{"formula": "GaAlO3", "sg": "P21, no. 4", "xc": "PET-MAD-S 1.6 (machine-learned potential)", "average volume per atom [Å³/atom]": 13.8}
{"formula": "marcasite-type FeSe2", "xc": "DFT-r2SCAN", "average volume per atom [Å³/atom]": 16.4, "measured": "volume 16.48 Å³/atom (50 K, diffraction)"}
{"formula": "ordered In0.25Ga0.75Se", "sg": "Cm, no. 8", "case": "+1.6% biaxial strain in the (100) plane", "xc": "PET-MAD-S 1.6+D3(BJ) (machine-learned potential)", "average volume per atom [Å³/atom]": 26.2}
{"formula": "6H-ZnS", "sg": "P63mc", "case": "started as P63mc (form 1)", "xc": "DFT-r2SCAN", "average volume per atom [Å³/atom]": 19.6, "measured": "ZnS (4-layer polytype, P63mc): volume 19.81 Å³/atom (diffraction)"}
{"formula": "CoPt2NiSi4", "sg": "Pm, no. 6", "case": "-3% biaxial strain in the (010) plane", "xc": "DFT-PBEsol", "average volume per atom [Å³/atom]": 12.9}
{"formula": "Ga5AlN6", "sg": "Cm", "xc": "PET-OMat-S (machine-learned potential)", "average volume per atom [Å³/atom]": 11.6}
{"formula": "GePb5C5Sn", "sg": "Cm, no. 8", "case": "+2% biaxial strain in the (001) plane", "xc": "PET-OMAD-S (machine-learned potential)", "average volume per atom [Å³/atom]": 20.3}
{"formula": "YMnAs2", "sg": "P4/nmm, no. 129", "xc": "DFT-PBE", "average volume per atom [Å³/atom]": 18.6}